Calculated properties

crystal, space group, case, experiment, theory, remark, result
TiGe3O8, No. 12, biaxially strained by -1% in the (010) plane, -, r2SCAN, -, effective mass of electrons 1.41 m0
YBCO (YBa2Cu3O7), -, -0.5% biaxial strain in the (001) plane, "YBa2Cu3O7 (Pmmm): a = 3.813, b = 3.88, c = 11.633 Å (diffraction, on the paper's own axes); unstrained YBa2Cu3O7 (orthorhombic, Pmmm): density = 6.27 g/cm³", r2SCAN, -, unit-cell parameter a 3.792 Å; unit-cell parameter b 3.854 Å; lattice parameter c 11.69 Å; mass density 6.476 g/cm3; avg. NN distance rNN 2.066 Å; shortest center-to-vertex distance in the O coordination polyhedron 1.853 Å
molybdenum ditelluride, -, "free-standing 2D crystal, under an in-plane biaxial strain of +0.8%", -, PBEsol, -, D(E) averaged from about 0.2 eV below to about 0.2 eV above EF 0.242 states/eV per atom; energy relative to the unstrained structure 1.591 meV atom⁻¹; average in-plane stress (tensile positive) 0.993 N/m
TiSiO4, C2, +1.5% uniaxial strain along [001], -, PBEsol, -, volume per atom 18.5 Å³ per atom
GeSiO4, No. 65, -, -, WC, -, calculated min. direct gap 2.886 eV
TiFePtNi, No. 47, -, -, PBE, -, volume per atom 13.2 Å³ per atom
TiNbGe2Si2, No. 22, -, -, PET-MAD-S 1.6 (machine-learned potential), without LO-TO splitting, top zone-centre optical mode 366 cm-1
SiSSe, No. 156, -, -, PBE+D3(BJ), without LO-TO splitting, top zone-centre optical mode 516 cm-1
wurtzite magnesium oxide, No. 186, under uniaxial strain of +1.6% in the [11-20] direction, -, LDA, -, energy relative to the unstrained structure 1.073 meV atom⁻¹; axial stress under uniaxial loading (tensile positive) 1.666 GPa
BiSbSeTe2, No. 8, -, -, LDA, doubtful: it includes the strain energy of another functional's geometry, energy per atom referenced to the C2/m-ordered phase with 56% unlike pairs 1.056 meV atom⁻¹
IGZO, No. 160, biaxially strained by +0.75% in the (0001) plane, "unstrained InGaZnO4 (R-3m): band gap = 3.27 eV (powder, optical gap)", r2SCAN, -, calculated min. direct gap 1.576 eV
Mo2SeS3, -, "free-standing 2D crystal, under an in-plane biaxial strain of +0.8%", -, PBEsol, -, calculated energy gap 1.44 eV